Computed values

With GGA-PBEsol, we obtain for rhombohedral Ti4CN3 (R-3m) (biaxial ε∥ = -0.75%, (0001) plane) an out-of-plane strain ε⊥ for the (0001) orientation of 0.476 %.
With r2SCAN+SOC, we obtain for orthorhombic Ta3CB2 (Amm2) (remark: doubtful: it includes the strain energy of another functional's geometry) an E_form of -0.39 eV per atom.
With r2SCAN+rVV10, we obtain for Hf3Ti2Si3 (P63/mcm) (remark: doubtful: it includes the strain energy of another functional's geometry) an E_form of -0.89 eV per atom.
With GGA-PBE, we obtain for monoclinic GeSSe (Cc) (uniaxial [001] strain of -1%) an a of 8.337 Å, a lattice parameter b of 8.465 Å, a unit-cell parameter c of 6.106 Å, a ρ of 3.720 g/cc, an average nearest-neighbor distance of 2.304 Å and a distance from selenium to the closest atom in its first coordination shell of 2.393 Å. Experiment gives unstrained GeSSe (α) a density of 4 g/cm³.
Calculations on orthorhombic In3GaN3As (Amm2) with TPSS yield a cell volume per atom of 17.6 Å^3/atom.
Calculations on tetragonal TiNbCoAl5 (P4/mmm) with RPBE yield a N(E) within ~0.2 eV of EF of 0.679 states/eV per atom.
With WC, we obtain for a 2D sheet of lead selenite a harmonic mean of the directional hole effective masses of 2.256 m_0.
Calculations on tetragonal EuPd4C4 (P42/nmc) with PBE+U yield a magnetic moment per atom of 0.70 μ_B/atom.
With GGA-PBE, we obtain for NiCoO2 (R-3m) (on the lattice of PtCoO2) a ⟨vF⟩ of 1.470 10⁵ m/s and a largest single-site spin moment (m_max) of 0.768 Bohr magnetons.
Calculations on tetragonal SrLa2Cu2O6 (I4/mmm) with GGA-PBEsol yield a cell volume per atom of 13.1 Å^3/atom.
Calculations on tetragonal ordered HgSe0.4Te0.6 (I-4m2) with DFT-LDA yield an E_form of -0.15 eV per atom.
With GGA-PBEsol, we obtain for anatase (titania) an a of 3.779 Å, a unit-cell parameter c of 9.562 Å, a ρ of 3.885 g/cc, an average nearest-neighbor distance of 1.932 Å, a distance from titanium to the closest atom in its first coordination shell of 1.932 Å and a d_max from Ti to its first coordination shell of 1.986 Å. Experimentally, it has a = 3.777, c = 9.482 Å (powder X-ray diffraction) and a density of 3.84 g/cm³ (anatase).
With WC, we obtain for monoclinic Hf2ZrTiSi4 (Pm) (biaxial ε∥ = +1.6%, (010) plane) a N(E) within ~0.2 eV of EF of 0.291 states/eV per atom.
Calculations on monoclinic ordered MgS0.8Se0.2 (Cm) with GGA-PBEsol yield an E_form of -1.37 eV per atom.
Calculations on monoclinic La2Mn3Ir3Ge4 (P2/m) (biaxial ε∥ = +0.75%, (001) plane) with GGA-PBEsol yield a cell volume per atom of 17.0 Å^3/atom.
Calculations on orthorhombic AgTlS (Pnma) with MACE-MPA-0 (machine-learned potential) yield a bulk modulus K of 28 GPa.
Calculations on orthorhombic ordered In0.5Al0.5N (Pmn21) (P = 4.5 GPa) with MACE-MPA-0 (machine-learned potential) yield a wavenumber of the lowest-lying optical phonon at the Brillouin zone centre (negative if imaginary) of 98.25 cm⁻¹.
Calculations on orthorhombic Hf4CN3 (Pmmm) with GGA-PBE yield a theoretical bandgap energy of 0.00 eV.
Calculations on cubic double perovskite Ba2CaMoO6 with GGA-PBE yield a Hill-averaged Poisson ratio of 0.271, a polycrystalline longitudinal sound velocity of 5.865 km/s, a polycrystalline transverse sound velocity of 3.290 km/s and a Debye temperature derived from elastic moduli of 440.7 K.
Calculations on orthorhombic B2NAs (Pmm2) with GGA-PBE (remark: doubtful: it includes the strain energy of another functional's geometry) yield an E_form of 0.10 eV per atom.
With r²SCAN, we obtain for monoclinic Ni3GeSi2 (Pm) (uniaxial [001] strain of +2%, laterally clamped) a theoretical bandgap energy of 0.00 eV.
With GGA-PBE, we obtain for NaRuO2 (R-3m) a largest single-site spin moment (m_max) of 0.847 Bohr magnetons.
With r²SCAN, we obtain for LuInGa2O6 (Cm) a theoretical bandgap energy of 2.19 eV.
Calculations on trigonal W2MoO6 (P3m1) with rVV10 yield an elastic modulus C33 of 66.31 GPa, an elastic modulus C44 of 13.59 GPa and a Hill-averaged Poisson ratio of 0.266.
With r²SCAN, we obtain for monoclinic InGa3Al2N6 (Cm) (biaxial ε∥ = +2%, (001) plane) a d_max from Ga to its first coordination shell of 2.027 Å and an out-of-plane strain ε⊥ for the (001) orientation of -1.121 %.
With rev-vdW-DF2, we obtain for orthorhombic ordered PbS0.25Se0.75 (Pmm2) a cell volume per atom of 28.1 Å^3/atom.
Calculations on tetragonal Co3Cu (I4/mmm) (ε_biax = +1.6% in the (110) plane, all other strains zero) with GGA-PBEsol yield an average nearest-neighbor distance of 2.478 Å, a distance from cobalt to the closest atom in its first coordination shell of 2.478 Å and a d_max from Co to its first coordination shell of 2.518 Å.
Calculations on rock salt hafnium mononitride (Fm-3m) (P = 8 GPa) with GGA-PBE yield a cell volume per atom of 11.4 Å^3/atom. Experiment gives HfN (Fm-3m) at ambient pressure a volume of 11.53 Å³/atom (diffraction).
With vdW-DF-C09, we obtain for tetragonal CoAlCu2 (P4mm) a magnetic moment per atom of 0.04 μ_B/atom.
With GGA-PBEsol, we obtain for La3Ti2N3O4 (I-4m2) (at 12 GPa) a cell volume per atom of 12.3 Å^3/atom.
Calculations on tetragonal PbSn4Se5 (I4/mmm) (biaxial ε∥ = -1.2%, (001) plane) with PET-MAD-S 1.6 (machine-learned potential) yield an energy relative to the unstrained structure of 3.138 meV/atom and a half-trace of the in-plane stress tensor (compression negative) of -1.609 GPa.
Calculations on orthorhombic Ga2AlAs3 (Imm2) (biaxial ε∥ = -1%, (001) plane) with SevenNet-l3i5 (machine-learned potential) (remark: without LO-TO splitting) yield a maximum zone-center phonon frequency (no LO-TO splitting) of 332 cm⁻¹.